L21 Ni$_2$HfSn; r2SCAN+D4; lattice constant a 6.213 Å [experimental value: a = 6.237 Å (AlCu2Mn type, powder)]
hcp Tm in P63/mmc; RPBE; isotropic shear modulus 28.8 GPa; isotropic Young's modulus 70.4 GPa; isotropic Poisson's ratio 0.222; elastic constant C11 81.9 GPa; elastic constant C12 26.2 GPa; elastic constant C13 19.7 GPa [experimental value: shear modulus 30.5 GPa (hexagonal), Young's modulus 75.5 GPa (hcp), Poisson's ratio 0.213 (hcp), C11 92.5 GPa (ultrasonic velocities at room temperature), C12 33.5 GPa (ultrasonic velocities at room temperature)]
InN; hybrid DFT (HSE06); static dielectric constant 12.3 [experimental value: static permittivity 10.5 (wurtzite)]
hcp Gd; optB88-vdW; spin moment of Gd 7.22 μB [experimental value: ordered moment 6.44 μB (single crystal, for Gd, local 4f moment by spin density integration, below saturation at unstated measurement temperature, excludes conduction electron polarization, polarized neutron diffraction)]
Th2S3 in Pnma; rVV10; volume 24.1 Å³ per atom [experimental value: volume 23.61 Å³/atom (diffraction)]
inverse spinel CuFe$_2$O$_4$ in #74; r2SCANh; lattice constant a 5.784 Å; lattice constant b 5.742 Å; lattice constant c 8.809 Å
GaAs; DFT (PBEsol); calculated band gap 0.42 eV [experimental value: band gap 1.43 eV (sphalerite, at Γ)]
cubic NaClO$_3$; optB86b-vdW; volume 14.1 Å³ per atom [experimental value: volume 14.18 Å³/atom (diffraction)]
γ-TiAl; r2SCAN+D4; elastic constant C33 172 GPa; elastic constant C44 126 GPa; elastic constant C66 49.7 GPa
RbBa$_2$P$_5$O$_{15}$ in #7, on the r2SCAN structure; DD-RSH-CAM with spin-orbit coupling; calculated least direct gap 10.01 eV
alpha-SnS; hybrid DFT (HSE06) (remark: of the electrons alone, at long wavelengths); refractive index 3.34; birefringence 0.236 [experimental value: SnS (Pnma): refractive index 3.6 (single crystal, doped, infrared reflectivity)]
AgPd(IO3)3 in P-1; PBE0; volume 16.7 Å³ per atom [experimental value: volume 15.61 Å³/atom (173 K, diffraction)]
MnGa$_4$ in #229; hybrid DFT (HSE06); spin moment of Mn 2.90 μB [experimental value: ordered moment 0.8 μB (cubic PtHg4 type, for Mn, 1.5 K, neutron powder diffraction)]
Cs$_4$Ge(P$_2$Se$_6$)$_2$ in #29, on the r2SCAN+rVV10 structure; r2SCAN0; calculated band gap 2.98 eV [experimental value: Cs4Ge(P2Se6)2 (orthorhombic): band gap 2.0 eV]
Ag$_7$PbP$_3$S$_{12}$ in #14, on the r2SCAN structure; LC-ωPBE; calculated band gap 7.44 eV [experimental value: Ag7PbP3S12 (monoclinic): band gap 2.09 eV]
GaBr$_3$ in #14; DFT (PBE); formation energy -0.84 eV per atom [experimental value: GaBr3 (phase not stated): formation enthalpy -92.4 kcal/mol (298 K)]
Pb$_2$Nb$_2$O$_3$(SeO$_3$)$_4$ in #15; revPBE+D3 (remark: D3 may have made this false); lattice constant a 26.748 Å; lattice constant b 7.044 Å; lattice constant c 7.756 Å; cell angle β 94.10 degrees
cubic Rb$_2$TeBr$_6$; DFT (PBE); volume 38.0 Å³ per atom
LiOH in #129; PBE+D3; lattice constant a 3.512 Å; lattice constant c 4.095 Å [experimental value: a = 3.56 Å (PbO type)]
Mn$_3$O$_4$ in #141; DFT (PBEsol); volume 10.8 Å³ per atom [experimental value: volume 11.21 Å³/atom (diffraction)]
Cr$_2$GaC in #194; DFT-LDA; isotropic shear modulus 137 GPa; isotropic Young's modulus 339 GPa; isotropic Poisson's ratio 0.240; elastic constant C11 374 GPa; elastic constant C12 99.4 GPa; elastic constant C13 156 GPa
ZnAl$_2$O$_4$ spinel; HSE06+D3 (remark: the highest polar mode's); TO phonon at Γ 680 cm⁻¹
CsCl-type TlI; PBE0; volume 38.6 Å³ per atom [experimental value: volume 36.99 Å³/atom (diffraction)]
orthorhombic FeSi$_2$; DFT (r2SCAN); calculated least direct gap 1.03 eV [experimental value: smallest direct gap 0.85 eV (β, 298 K, optical measurements)]
corundum-type Ti2O3 in R-3c; optB88-vdW; lattice constant a 5.095 Å; lattice constant c 13.915 Å [experimental value: a = 5.148, c = 13.63 Å (corundum type)]
hcp Co in #194; HSEsol; volume 10.5 Å³ per atom [experimental value: volume 11.07 Å³/atom (diffraction)]
B2 LuIr; PBE+D3; lattice constant a 3.323 Å [experimental value: a = 3.33 Å (CsCl type)]
RbClO$_3$ in #160; vdW-DF3-opt2; volume 16.8 Å³ per atom [experimental value: volume 17.51 Å³/atom (diffraction)]
SrMgSnSe4 in Fdd2; hybrid DFT (HSE06); calculated band gap 2.87 eV [experimental value: SrMgSnSe4 (orthorhombic): band gap 1.8 eV]
CoNb$_2$O$_6$ in #60; r2SCAN+U; spin moment of Co 2.61 μB
Cr$_3$Si in #223; r2SCAN+D3; spin moment of Cr 0.73 μB
Sr$_5$Nb$_4$O$_{15}$ in #165; DFT (PBEsol); static dielectric constant 61.9 [experimental value: static permittivity 40 (polycrystal, 93% dense, microwave resonator)]